crystal  symmetry  case  theory  remark  atomic volume [Å3/atom]  observed
GaAlAsSb  Pmc21  +0.5% biaxial strain in the (100) plane  HSE06  -  26  -
orthorhombic AgPd3Al3  Imm2  -  r2SCAN  -  15  -
orthorhombic Ta5Al  Cmmm  -  EAM (force field)  doubtful: it relaxed to a cell whose proportions differ from the given one's by over 8%  18  -
monoclinic CaClI  C2/m  -1.5% uniaxial strain parallel to [001]  r2SCAN+D3(BJ)  -  34  -
trigonal NaCu3O2  P-3m1  -  PBEsol  -  15  -
monoclinic La6Ge2Se3S  C2  -  PBEsol  -  28  -
orthorhombic TiTaWAl  Pmmm  -  HSE06  -  16  -
NbO  Pm-3m  -  r2SCAN  -  13  volume 12.44 Å³/atom (diffraction)
hexagonal Pt5Ga  P-62m  -  r2SCAN  -  15  -
tetragonal AgCuCdSiTe4  I-4  -  OFR2  -  29  -
monoclinic Sr4ZnCdBi4  Cm  (001) biaxial strain, ε = +2.4%  PBE0  -  35  -
CrB-type YSi  Cmcm  +0.8% uniaxial strain along [100]  PBEsol  -  21  -
monoclinic Ti3NbPd8  C2/m  -  PBEsol  -  15  -
tetragonal V4CoZn  P4/mmm  -  PET-OMat-S (machine-learned potential)  -  13  -
orthorhombic Sn3Si6C  Imm2  (001) biaxial strain, ε = +3%  PBEsol  -  22  -
hexagonal La2NiCuGe2  P-6m2  -  PET-OMat-S (machine-learned potential)  -  22  -
rhombohedral MgHg2Zn2O5  R3m  -  HSE06  -  14  -
cubic GeSi5N8  F-43m  -  PET-OMat-S (machine-learned potential)  -  9  -
rhombohedral Zn2STe  R3m  -  PET-OMAD-S (machine-learned potential)  -  23  -
orthorhombic SnGeSi2O8  Immm  -  HSE06  -  9  -
tetragonal CaRh2TlSi  I4mm  at p = 5 GPa  r2SCAN+rVV10+SOC  -  18  -
tetragonal Na2ZnSnS4  I-42m  -  HSE06  -  25  -
orthorhombic silver oxide  Cmcm  -  HSEsol  -  15  Ag2O (Pn-3m): volume 17.98 Å³/atom (diffraction)
rhombohedral BaAlCu2  R3m  -  PBEsol  -  22  -